Computed values

Task: estimate the DFT (PBE) result for O₅Ta₂ (Cmmm) (uniaxial strain ∥ [001]: +3%).
Answer: average volume per atom 14.5 Å³/atom
As measured, unstrained O5Ta2 (Pmmm) has a volume of 12.73 Å³/atom (diffraction).

Q: What does DFT (PBEsol) give for FO₂Ta (P4₂/mmc) (-1.6% (100) biaxial strain)?
A: The average volume per atom is 14.6 Å³/atom.

Task: estimate the DFT-LDA result for PbS₂Zn (R3̄m).
Answer: average volume per atom 23.5 Å³/atom

Q: What does DFT (PBE) give for M'-O₄TaY (uniaxial strain ∥ [010]: -0.5%)?
A: The average volume per atom is 12.6 Å³/atom.
As measured, unstrained O4TaY (P2/c) has a volume of 12.25 Å³/atom (diffraction).

Q: What does DFT (PBEsol) give for Si₄TaZr (F222) (uniaxial strain ∥ [001]: +2%)?
A: The average volume per atom is 15.4 Å³/atom.

Q: What does DFT (PBE) give for ordered Ga₀.₅Al₀.₅Sb (C2/m) (+1% (001) biaxial strain)?
A: The average volume per atom is 24.0 Å³/atom.

Task: estimate the DFT (PBEsol) result for GeNb₂Si₃Ta₂ (Pm) (-1.5% (001) biaxial strain).
Answer: average volume per atom 15.7 Å³/atom

Task: estimate the SevenNet-l3i5 (machine-learned potential) result for FeLiS₂ (C2/m).
Answer: average volume per atom 14.3 Å³/atom